First-principles data

Formula & Symmetry & Case & Functional & Result & experiment \\
\hline
tetragonal LaMn$_{2}$TaO$_{6}$ & P4$_{2}$/n, #86 & - & DFT-r2SCAN & theoretical density 7.08 g cm⁻³; E$_{hull}$ (compound itself excluded from the hull) 13 meV atom⁻¹; energy of cohesion 6.40 eV per atom & - \\
Ca2CdS3 & Immm & - & r²SCAN+rVV10 & theoretical density 3.65 g cm⁻³; E$_{hull}$ (compound itself excluded from the hull) 33 meV atom⁻¹; energy of cohesion 4.38 eV per atom & - \\
orthorhombic BaPbBr$_{4}$ & Pmc2$_{1}$, #26 & - & r²SCAN+rVV10 & enthalpy of formation -1.80 eV per atom & - \\
half-Heusler NbCoSn & - & - & DFT-r2SCAN & theoretical density 8.62 g cm⁻³; E$_{hull}$ (compound itself excluded from the hull) -157 meV atom⁻¹; energy of cohesion 5.11 eV per atom & density = 8.51 g/cm³ (half-Heusler, polycrystal, 99.86% dense, spark plasma sintered, Archimedes) \\
1T'''-MoS2 & P31m & - & r²SCAN+D4 & enthalpy of formation -0.81 eV per atom & MoS2 (molybdenite, P63/mmc): formation enthalpy = -271.8 kJ/mol (298.15 K) \\
tetragonal Mn$_{5}$Ge$_{3}$N$_{8}$ & P$\bar{4}$, #81 & - & DFT-r2SCAN & theoretical density 5.42 g cm⁻³; energy of cohesion 4.52 eV per atom; electronic density of states at the Fermi level N(E$_{F}$) 0.107 per eV per atom & - \\
Na2BeB2O5 & C2/c & - & DFT-r2SCAN & compression modulus 64 GPa & - \\
cubic TiMn$_{2}$ & Fd$\bar{3}$m, #227 & NSP calculation & DFT-r2SCAN & enthalpy of formation 0.04 eV per atom & TiMn2 (P63/mmc): formation enthalpy = -86.75 kJ/mol (298 K, drop calorimetry) \\
rhombohedral Pb$_{2}$In$_{2}$Sb$_{2}$Te$_{3}$ & R$\bar{3}$m, #166 & - & r²SCAN+rVV10 & V/N 36.2 Å³/atom & - \\
K3AgTe5 & P2/m & - & r²SCAN+rVV10 & magnetic moment per atom 0.00 μ_B/atom & - \\
NaCrPO4 & C2/c & - & r²SCAN+U+rVV10 & max. atomic moment 3.09 μB; saturation magnetisation μ_0M_s 0.00 T; energetic preference for ferromagnetism over the lowest-lying alternative ordering -7.1 meV per magnetic atom & - \\
rhombohedral CsMnCl$_{3}$ & R$\bar{3}$m, #166 & - & r²SCAN+U & V/N 28.5 Å³/atom & volume = 27.94 Å³/atom (diffraction) \\
NaVI3 & R-3 & - & DFT-r2SCAN & theoretical density 4.46 g cm⁻³; E$_{hull}$ (compound itself excluded from the hull) 48 meV atom⁻¹; energy of cohesion 2.97 eV per atom & - \\
Na4SrAs2 & R-3m & - & r²SCAN+rVV10 & theoretical density 3.12 g cm⁻³; E$_{hull}$ (compound itself excluded from the hull) 38 meV atom⁻¹; energy of cohesion 2.53 eV per atom & - \\
V2Co2GaSb & I-42d & - & r²SCAN+rVV10 & theoretical density 7.73 g cm⁻³; energy of cohesion 4.50 eV per atom & - \\
tetragonal GeBrCl & P4mm, #99 & - & rev-vdW-DF2 & V/N 30.0 Å³/atom & - \\